Computed values

| formula | space group | system | measured | method | remark | result |
|---|---|---|---|---|---|---|
| SrGaP | P4/nmm | - | - | MACE-MPA-0 (machine-learned potential) | - | formation energy per atom -0.71 eV atom⁻¹ |
| tantalum vanadium carbide Ta2VC3 | P-3m1 | - | - | HSE | - | formation energy per atom -0.65 eV atom⁻¹ |
| intermetallic MgV2Rh3 | P4/mmm | - | - | r²SCAN | - | density of states within about 0.2 eV of the Fermi energy 0.750 states/eV per atom; spin polarization P close to the Fermi level 20.36 %; highest spin moment of any atom 1.024 μB; unscreened plasma energy averaged over polarisation directions 4.838 eV; Drude ħω_p (ab-plane component) 4.747 eV; c-axis unscreened plasma energy 5.016 eV |
| BaYO2Cl | P4mm | - | - | GGA-PBEsol | - | orientationally averaged refractive index in the long-wavelength limit 1.865; double refraction (ne − no) -0.097 |
| intermetallic ZrAgGa2 | P4/mmm | P = 1.5 GPa | - | PET-OMAD-S (machine-learned potential) | - | minimum optical phonon frequency ω_min at the Γ point (imaginary modes negative) 88.89 1/cm |
| intermetallic Ca3Zn2Ga | P4/mmm | - | - | WC | - | computed band gap 0.00 eV |
| PtAu2 | C2/m | +1.2% uniaxial strain along [100] | - | r²SCAN | - | volume per atom 16.7 A^3/atom |
| CoAuSn4 | P4/mmm | - | - | PET-OMat-S (machine-learned potential) | - | Hill shear modulus 18.41 GPa; aggregate Young's modulus Y (VRH) 50.67 GPa; C11 93.67 GPa; C12 63.98 GPa; C13 48.95 GPa; C33 102.7 GPa |
| rutile-type TaO2 | - | - | TaO2 (P42/mnm): band gap 0.3 eV (film, spectroscopic ellipsometry) | TASK | - | computed band gap 0.00 eV |
| lithium niobium oxide Li3NbO4 | I4/mmm | - | Li3NbO4 (C2/m): volume 9.48 Å³/atom (300 K, diffraction) | HSE | - | volume per atom 8.9 A^3/atom |
| intermetallic FeCo2Pd | P4mm | - | - | AM05 | - | net magnetic moment μ 1.60 Bohr magnetons per atom |
| yttrium niobium oxide YNbO4 | C2/m | - | - | GAM | - | average electron effective mass 1.34 m_0 |
| intermetallic Y3Au2Ag | P4/mmm | - | - | GGA-PBEsol | - | incompressibility 88 GPa |
| HfPt2Ga | P63/mmc | - | - | r²SCAN | - | density of states within about 0.2 eV of the Fermi energy 0.384 states/eV per atom |
| manganese gallium sulfide Mn2Ga2S5 | P-3m1 | - | - | LDA | not the ground state; doubtful | density of states within about 0.2 eV of the Fermi energy 0.332 states/eV per atom |
| lutetium scandium gallium nitride LuSc2Ga2N5 | R-3m | - | - | GGA-PBEsol | - | minimum optical phonon frequency ω_min at the Γ point (imaginary modes negative) 66.39 1/cm; mean clamped-ion dielectric constant 9.478; κL perpendicular to c at 300 K 6.357 W/m-K; orientationally averaged refractive index in the long-wavelength limit 3.079 |